crystal & space group & case & method & average volume per atom [Å³/atom] & measured \\
\hline
NiNaKF$_{4}$ & No. 42 & - & r²SCAN & 13.8 & - \\
Cu$_{2}$Ni$_{2}$Co & No. 139 & - & GGA-PBEsol & 10.7 & - \\
Se & P3121 & +0.5% uniaxial strain along [0001] & PBE+D3(BJ) & 24.5 & unstrained Se (P3121): volume 26.10 Å³/atom (diffraction) \\
Al$_{2}$PtTa & No. 139 & - & PET-OMat-S (machine-learned potential) & 16.0 & - \\
BiMn2ScO6 & R3 & -2.4% biaxial strain in the (0001) plane & GGA-PBE & 11.7 & - \\
IrSi & No. 198 & - & GGA-PBEsol & 13.2 & IrSi (Pnma): volume 13.99 Å³/atom (diffraction) \\
NbTa$_{2}$HfC$_{4}$ & No. 65 & under uniaxial strain of +3% in the [100] direction & r2SCAN+rVV10 & 11.6 & - \\
Zn$_{8}$CdMgSe$_{10}$ & No. 156 & biaxially strained by +1.5% in the (10-10) plane & PET-OMAD-S (machine-learned potential) & 23.7 & - \\
RuLaKO$_{4}$ & No. 107 & biaxially strained by +4.5% in the (001) plane & SevenNet-0 (machine-learned potential) & 15.0 & - \\
GaInCu$_{2}$O$_{4}$ & No. 12 & at 5 GPa & GGA-PBEsol & 11.9 & - \\
ZrSi & No. 65 & - & GGA-PBEsol & 17.5 & ZrSi (Cmcm): volume 17.49 Å³/atom (diffraction) \\
Pd$_{6}$Eu$_{6}$Si$_{17}$ & No. 121 & - & PBE+U & 20.1 & - \\
δ-HfN & - & - & revPBE & 11.8 & volume 11.53 Å³/atom (diffraction) \\
Sn2GeSi & P-4m2 & -0.5% uniaxial strain along [110] & r²SCAN & 27.9 & - \\
AlMn$_{2}$O$_{4}$ & No. 74 & biaxially strained by +0.5% in the (001) plane & GGA-PBE & 10.7 & - \\
Ag$_{6}$AsPS$_{6}$ & No. 146 & under uniaxial strain of +2.4% in the [0001] direction & r²SCAN & 21.6 & - \\
SiGe & No. 166 & biaxially strained by +0.75% in the (0001) plane & GGA-PBEsol & 21.7 & - \\
CdHfO3 & R3c & - & SevenNet-0+D3(BJ) (machine-learned potential) & 12.9 & - \\
SnTiSr$_{2}$O$_{6}$ & No. 123 & at 4 GPa & GGA-PBEsol & 12.4 & - \\
SnSi$_{3}$C$_{2}$Ge$_{2}$ & No. 6 & biaxially strained by -0.8% in the (010) plane & SevenNet-0 (machine-learned potential) & 16.4 & - \\
NaCuO & I4/mmm & -1.2% biaxial strain in the (001) plane & SevenNet-0 (machine-learned potential) & 15.3 & unstrained NaCuO (I4/mmm): volume 15.27 Å³/atom (diffraction) \\
Ni$_{2}$Si & No. 62 & - & PET-OMat-S (machine-learned potential) & 11.0 & volume 10.92 Å³/atom (diffraction) \\
PtSnSe$_{4}$ & No. 164 & - & r2SCAN+D3(BJ) & 23.7 & - \\
W$_{2}$Ta$_{3}$C$_{5}$ & No. 12 & - & WC & 10.8 & - \\
TiWO$_{4}$ & No. 47 & biaxially strained by +1.5% in the (100) plane & r²SCAN & 11.1 & - \\
GeSi$_{2}$ & No. 119 & - & GGA-PBEsol & 21.0 & - \\
V$_{2}$Zr$_{2}$HfN$_{5}$ & No. 166 & biaxially strained by +4.5% in the (11-20) plane & PET-MAD-S 1.6 (machine-learned potential) & 11.2 & - \\
rocksalt NaH & - & under uniaxial strain of +2.4% in the [001] direction & GGA-PBEsol & 14.0 & unstrained NaH (Fm-3m): volume 14.53 Å³/atom (diffraction) \\
cubic perovskite PbGeO$_{3}$ & - & - & vdW-DF2 & 13.1 & PbGeO3 (R-3): volume 17.08 Å³/atom (293 K, diffraction) \\
Cs2Ga2Br3Cl3 & Fmm2 & - & GGA-PBEsol & 30.1 & - \\
HfSr$_{2}$O$_{4}$ & No. 139 & at 6 GPa & r2SCAN+rVV10 & 14.5 & - \\
Al$_{5}$CuW$_{2}$ & No. 123 & - & GGA-PBE & 14.8 & - \\